{"compound": "triclinic Al4As4GaP", "space_group": "#1", "system": "silicon substitutional on arsenic (site 4 of 4), 1 out of 12", "method": "BEEF-vdW", "calculated maximum gap around the Fermi energy [eV]": 1.421, "calculated gap between the highest occupied and lowest unoccupied levels [eV]": 0.000}
{"compound": "tetragonal BaOSb2Sr3", "space_group": "#107", "method": "PBEsol", "calculated maximum gap around the Fermi energy [eV]": 0.688, "calculated gap between the highest occupied and lowest unoccupied levels [eV]": 0.688}
{"compound": "YScO4", "space_group": "Cm", "method": "HSE06", "calculated maximum gap around the Fermi energy [eV]": 5.473, "calculated gap between the highest occupied and lowest unoccupied levels [eV]": 5.473}
{"compound": "K2NiF4-type calcium orthosilicate", "system": "gallium substitutional on silicon, 1 out of 5", "method": "HSE06", "calculated maximum gap around the Fermi energy [eV]": 6.156, "calculated gap between the highest occupied and lowest unoccupied levels [eV]": 0.000}
{"compound": "trigonal Cd3Mg3S2Se4", "space_group": "#156", "system": "neutral cadmium-on-magnesium antisite defect (next to 3 S and 1 Se), supercell of 36 atoms", "method": "HSE06", "calculated maximum gap around the Fermi energy [eV]": 2.047, "calculated gap between the highest occupied and lowest unoccupied levels [eV]": 2.047}
{"compound": "monoclinic HfS3 (hafnium trisulphide)", "space_group": "#11", "system": "tellurium substitutional on hafnium, 1 out of 8", "method": "HISS+SOC", "calculated maximum gap around the Fermi energy [eV]": 2.270, "calculated gap between the highest occupied and lowest unoccupied levels [eV]": 2.270, "experiment": "undoped HfS3 (ZrSe3 type, P21/m): optical gap 2.8 eV (optical absorption)"}
{"compound": "triclinic Ca5Ge3O11", "space_group": "#2", "method": "PBE0", "calculated maximum gap around the Fermi energy [eV]": 5.930, "calculated gap between the highest occupied and lowest unoccupied levels [eV]": 5.930}
{"compound": "monoclinic Br3NbTe", "space_group": "#13", "method": "HSE06+D3(BJ)", "calculated maximum gap around the Fermi energy [eV]": 1.582, "calculated gap between the highest occupied and lowest unoccupied levels [eV]": 1.582}
{"compound": "monoclinic ordered Sn1.5Si1.5N4", "space_group": "#5", "system": "neutral vacancy on the tin sublattice (site 2 of 2), supercell of 28 atoms", "method": "HSE06", "calculated maximum gap around the Fermi energy [eV]": 1.458, "calculated gap between the highest occupied and lowest unoccupied levels [eV]": 1.458, "total spin moment per cell [Bohr magnetons]": 4, "highest spin magnetic moment among all atomic sites [Bohr magnetons]": 0.587}
{"compound": "hexagonal As4BrKO6", "space_group": "#191", "system": "neutral bromine self-interstitial, supercell of 36 atoms", "method": "r2SCAN+rVV10", "calculated maximum gap around the Fermi energy [eV]": 2.653, "calculated gap between the highest occupied and lowest unoccupied levels [eV]": 0.748}
{"compound": "tetragonal BaCuPS4", "space_group": "#82", "method": "HSE06", "calculated maximum gap around the Fermi energy [eV]": 3.244, "calculated gap between the highest occupied and lowest unoccupied levels [eV]": 3.244}
{"compound": "alpha-SnS", "space_group": "Pnma", "system": "Pd substituting for Sn, 1 in 16", "method": "PBE0", "calculated maximum gap around the Fermi energy [eV]": 1.440, "calculated gap between the highest occupied and lowest unoccupied levels [eV]": 1.440, "experiment": "undoped SnS (orthorhombic, Pnma): band gap 1.08 eV"}
{"compound": "monoclinic Lu2Si2O7 (lutetium disilicate)", "space_group": "#12", "method": "DD-r2SCANH", "calculated maximum gap around the Fermi energy [eV]": 8.240, "calculated gap between the highest occupied and lowest unoccupied levels [eV]": 8.240, "experiment": "optical gap 7.15 eV (10 K, exciton peak in synchrotron VUV luminescence excitation)"}
{"compound": "orthorhombic copper metagermanate", "space_group": "#51", "system": "palladium substitutional on germanium, Pd doping level: 12.5%", "method": "ωB97X", "remark": "not the ground state; doubtful", "calculated maximum gap around the Fermi energy [eV]": 4.810, "calculated gap between the highest occupied and lowest unoccupied levels [eV]": 4.810, "total spin moment per cell [Bohr magnetons]": 4, "highest spin magnetic moment among all atomic sites [Bohr magnetons]": 1.643, "experiment": "undoped CuGeO3 (Pmma): optical gap 3.5 eV (roughly, at an unstated temperature, from the absorption edge)"}
{"compound": "trigonal CdS2Se4Zn5", "space_group": "#156", "system": "neutral vacancy on the sulfur sublattice (next to 3 Cd and 1 Zn), supercell of 36 atoms", "method": "r2SCANh", "calculated maximum gap around the Fermi energy [eV]": 2.366, "calculated gap between the highest occupied and lowest unoccupied levels [eV]": 2.366}
{"compound": "cubic Ba2BiO6Sc", "space_group": "#225", "system": "neutral vacancy on the oxygen sublattice, supercell of 30 atoms", "method": "PBEsol", "calculated maximum gap around the Fermi energy [eV]": 1.463, "calculated gap between the highest occupied and lowest unoccupied levels [eV]": 1.463}